Calculated properties

When Gd2O3 (Ia-3) is measured, the volume is 15.70 Å³/atom (diffraction). According to AM05, gadolinium oxide (space group Ia3̄) has a mean atomic volume of 15.5 Å³ per atom.
Experimentally, Na2MoO4 (Fd-3m) has a volume of 13.50 Å³/atom (298 K, diffraction). According to r2SCANh, Na2MoO4 (space group Fd-3m) has a mean atomic volume of 13.2 Å³ per atom.
At the MS2 level, B₂CsNbO₆ (space group Pmn2₁) shows a ΔHf of -2.57 eV per atom.
Experiment gives GeNa2S4Sr (R3c) a volume of 23.15 Å³/atom (296 K, diffraction). At the revPBE level, GeNa₂S₄Sr (space group R3c) shows a mean atomic volume of 25.2 Å³ per atom.
At the r2SCAN level, bismuth oxyselenide (space group I4/mmm) shows a cohesive energy per atom of 3.60 eV per atom.
At the vdW-DF2 level, NaCl-type ytterbium monosulfide shows an elastic modulus C33 of 134 GPa, an elastic modulus C44 of 35.0 GPa and an elastic modulus C66 of 35.0 GPa.
At the r2SCAN0 level, A15 SnV₃ shows a calculated minimum direct band gap of 0.94 eV.
As measured, Ni3Sn4 (C2/m) has a formation enthalpy of -177.3 kJ/mol. At the r2SCAN0 level, Ni₃Sn₄ (space group C2/m) shows a ΔHf of -0.14 eV per atom.